{"formula": "Cr2Nb2C3", "sg": "P4/mmm", "xc": "PBEsol", "largest atomic magnetic moment [Bohr magnetons]": 1.12, "net magnetization [T]": 0.00, "absolute spin polarisation at the Fermi level [%]": 0.00, "energy by which FM order is favored over the best competing order [meV per magnetic atom]": -11}
{"formula": "NdNiO3", "sg": "Pnma", "measured": "ordered moment 2 μB (perovskite, for Nd, 0.2 K, large-moment Nd site)", "xc": "r2SCAN", "remark": "4f moments left out", "largest atomic magnetic moment [Bohr magnetons]": 0.97, "net magnetization [T]": 0.21, "absolute spin polarisation at the Fermi level [%]": 100, "energy by which FM order is favored over the best competing order [meV per magnetic atom]": 16}
{"formula": "Sn2Co2Th", "sg": "P4/nmm", "xc": "r2SCAN", "largest atomic magnetic moment [Bohr magnetons]": 1.35, "net magnetization [T]": 0.00, "absolute spin polarisation at the Fermi level [%]": 0.00}
{"formula": "B27 FeB", "measured": "ordered moment 1.1 μB (for Fe, 4 K, magnetisation), saturation moment per atom 0.56 μB (extrapolated to 0 K)", "xc": "r2SCAN", "largest atomic magnetic moment [Bohr magnetons]": 2.19, "net magnetization [T]": 0.00, "absolute spin polarisation at the Fermi level [%]": 0.00, "energy by which FM order is favored over the best competing order [meV per magnetic atom]": -11}